Simulation summary

At the HSEsol level, MgSnN2 [R3m] shows a computed Eg (direct) of 0.645 eV. Experimentally, MgSnN2 (alloy, Fm-3m) has a band gap of 2.3 eV.